DFT results

ZrBrCl (Pm, #6)
functional: r²SCAN+rVV10
computed energy band gap: 0.90 eV

BaCuAg (Pmma, #51)
functional: r2SCAN
computed energy band gap: 0.00 eV

Ba3Nb6Si4O26 (P31m, #157)
functional: PBE0
computed energy band gap: 5.28 eV

YThB2N2 (Amm2, #38)
functional: r2SCAN
computed energy band gap: 0.00 eV

tetragonal SnF2
functional: HSE06
computed energy band gap: 4.20 eV

RhOCl (Pmmn)
functional: r²SCAN+D4
computed energy band gap: 0.37 eV

K11Na10Cl21 (Imm2, #44)
functional: HSE06
computed energy band gap: 6.31 eV

AlVO4 (Pc, #7)
functional: r²SCAN+rVV10
computed energy band gap: 0.78 eV

TlICl (P21/c, #14)
functional: HSE06
computed energy band gap: 2.52 eV

ZrIrPt (Pnma)
functional: PBEsol
computed energy band gap: 0.00 eV

SmSF (P4/nmm, #129)
functional: HSE06
remark: 4f levels left out
computed energy band gap: 2.06 eV
expt.: band gap 2.53 eV (optical absorption edge)

Ti2O3F (Amm2, #38)
functional: r²SCAN+rVV10
computed energy band gap: 0.00 eV

K2LiAlF6 (P-3m1)
functional: r2SCAN
computed energy band gap: 8.28 eV

As2O3 (Cc, #9)
functional: HSE06
computed energy band gap: 5.08 eV
expt.: As2O3 (phase not stated): band gap 4.0 eV

Zr4PSI4 (P2/m)
functional: LDA
computed energy band gap: 0.00 eV

ZnO
functional: evGW0
computed energy band gap: 3.25 eV
expt.: band gap 3.25 eV